Computed values

Calculations on SrNi3 in R-3m with PBEsol (remark: without LO-TO splitting) yield a maximum zone-center phonon frequency (no LO-TO splitting) of 290 cm^-1.
Calculations on SrAuGa2Sn in Imm2 with BLYP yield a volume of 26.2 Å³ per atom.
With EAM (force field), we obtain for ZrNi5 in Cmmm (+1.6% uniaxial strain along [010], other dimensions held) a lowest optical-branch frequency at the BZ center (negative for an imaginary mode) of 124.3 cm^-1.
With TM, we obtain for TiTaPd2Si2 in Amm2 (remark: doubtful: it relaxed to a cell whose proportions differ from the given one's by over 8%) a density of electronic states g(E) within roughly 0.2 eV on either side of the Fermi level of 0.696 states/eV per atom.
With SevenNet-0 (machine-learned potential), we obtain for Nb8V in I4/mmm a bulk modulus B of 175 GPa.
Calculations on MnAu2 in Immm with PBEsol+DMFT yield a calculated band-gap energy of 0.00 eV.
With r2SCAN+D3(BJ)-ATM, we obtain for HfV2O7 in Pa-3 (remark: doubtful: it includes the strain energy of another functional's geometry) a formation energy from the elements of -2.90 eV per atom.
Calculations on RbSnSb in R3m with PBEsol (remark: doubtful: the gap is so narrow that the bands may be inverted) yield a direction-averaged hole mass mh (harmonic mean) of 0.211 m0.
In experiments on TaSe2 (P-3m1), a = 3.47, c = 6.256 Å (3 K, neutron powder diffraction) and the density is 8.569 g/cm³ (1T). Calculations on 1T-TaSe2 with r2SCAN+D3(BJ) yield an a-axis length of 3.483 angstrom, a length of lattice vector c of 6.296 angstrom, a ρ of 8.507 g/cm3, a mean NN distance of 2.590 angstrom and a mean nearest-neighbour (NN) distance of selenium for a coordination number of 3 of 2.590 angstrom.
Calculations on GaAl2P3 in Imm2 (+1% uniaxial strain along [100]) with PBEsol yield a lowest optical-branch frequency at the BZ center (negative for an imaginary mode) of 111.9 cm^-1, an average electronic part of the relative permittivity of 9.058, an orientation-averaged phonon thermal conductivity at 300 K of 38.50 W/mK, a mean κ_lat of the monoisotopic crystal at T = 300 K of 39.33 W/mK and a n_avg (long-wavelength limit, mean over directions) of 3.010.
With PBEsol, we obtain for RuAg3 in P-6m2 (on the lattice of RuRh3) a density of electronic states g(E) within roughly 0.2 eV on either side of the Fermi level of 0.762 states/eV per atom, an average Fermi velocity of 4.285 10⁵ m/s and a degree of spin polarisation around EF of 5.69 %.
With PBEsol, we obtain for K2Cd2OSe2 in C2/m a formation energy from the elements of -1.00 eV per atom.
Calculations on LaPtTe in P-6m2 with PBEsol yield a lowest optical-branch frequency at the BZ center (negative for an imaginary mode) of -28.59 cm^-1.
With r²SCAN, we obtain for ScZnRhO4 in Imma (+1.5% biaxial strain in the (100) plane) an a-axis length of 6.045 angstrom, a b-axis lattice constant of 6.248 angstrom, a length of lattice vector c of 8.532 angstrom, a ρ of 5.714 g/cm3, a mean NN distance of 2.013 angstrom and a smallest first-neighbour distance of rhodium of 2.076 angstrom.
Calculations on LaScIn4 in P6/mmm with HSE06 (remark: doubtful) yield a density of electronic states g(E) within roughly 0.2 eV on either side of the Fermi level of 0.358 states/eV per atom.
Measurements on LiIO3 (P63) find a volume of 13.44 Å³/atom (diffraction). Calculations on LiIO3 in P6_3 with optB88-vdW yield a volume of 13.3 Å³ per atom.
Calculations on LiAgBiAsO6 in R3 with SevenNet-0 (machine-learned potential) (remark: doubtful: the cell and its end members may not have kept one structure) yield a formation energy referenced to the C2 phases of Ag2BiAsO6 and Li2BiAsO6 of 11.66 meV atom⁻¹.
Calculations on Ca3Hf2PbO9 in P-3m1 with r²SCAN yield a formation energy from the elements of -2.88 eV per atom.
Calculations on Cs2AuCl in P4/mmm with PBEsol yield a lowest optical-branch frequency at the BZ center (negative for an imaginary mode) of 41.09 cm^-1, an average electronic part of the relative permittivity of 4.160, a n_avg (long-wavelength limit, mean over directions) of 2.039 and a refractive index difference ne − no of -0.118.
Calculations on Pd2Mg3 in P-3m1 with PBEsol yield a formation energy from the elements of -0.51 eV per atom.
Calculations on MnAu5 in P-62m (at 9 GPa) with MS2 yield a calculated band-gap energy of 0.00 eV.
Calculations on LiNb3O8 in Cm with optB86b-vdW (remark: doubtful) yield a direction-averaged hole mass mh (harmonic mean) of 4.150 m0.
Calculations on AgLaCuGa2 in I-4m2 with r²SCAN yield a (ρλ)_c of 9.277 10⁻¹⁶ Ω m².
With r2SCAN-L, we obtain for Ga3As2Sb in P3m1 a volume of 24.9 Å³ per atom.